FeCoNi2 in Fm-3m, #225 / EAM (force field) / elastic constant C11: 132.5 GPa / elastic constant C12: 140.2 GPa / elastic constant C44: 109.3 GPa
Mn2Co2N in Cmmm, #65 / DFT-PBEsol / magnetic moment: 1.33 μB per atom
Zn5HgSTe5 in Cm, #8 / PBE0@PBE / calculated band gap: 2.06 eV
TiSnS3Se in P3m1, #156 / PBE+D3(BJ) / formation energy: -0.86 eV per atom
SiGe3 in P63mc, #186 / PBE0 / calculated band gap: 1.39 eV
Al5InGa2Sb2As6 in Pm, #6 / DFT-PBEsol / formation energy: -0.28 eV per atom
HfNbZrTiO8 in I-4, #82, +2.4% isotropic strain within the (001) plane / DFT-PBE / magnetic moment: 0.04 μB per atom
BaPbZr2O6 in I4mm, #107, under uniaxial strain of +1% in the [100] direction / DFT-PBEsol / lattice constant c: 8.400 Å / density: 7.047 g/cm³ / mean distance to the nearest neighbour: 2.187 Å / shortest distance from Ba to its first shell of neighbours: 2.870 Å / longest distance from Ba to its first shell of neighbours: 3.069 Å / mean transverse strain: -0.279 %
Ga5NP3As in Imm2 / GFN1-xTB (tight binding) / bulk modulus: 69 GPa
GaAs / DFT-PBE / shear modulus (Hill average): 40.52 GPa / Young's modulus (Hill average): 99.55 GPa / elastic constant C11: 99.54 GPa / elastic constant C12: 41.93 GPa / elastic constant C44: 50.92 GPa; vs measured: shear modulus = 48.8 GPa (zincblende, isotropic polycrystal average), Young's modulus = 116 GPa, C11 = 118.8 GPa (single crystal, 300 K), C12 = 53.8 GPa (zinc blende, 300 K), C44 = 59.9 GPa (zincblende, 300 K)
W2Mo2S5Se3 in Pm, #6 / GW (G0W0 from PBE) / calculated smallest direct gap: 1.636 eV
Re3As2S3 in P-62m, #189 / PET-OMAD-S (machine-learned potential) / volume: 15.7 Å³ per atom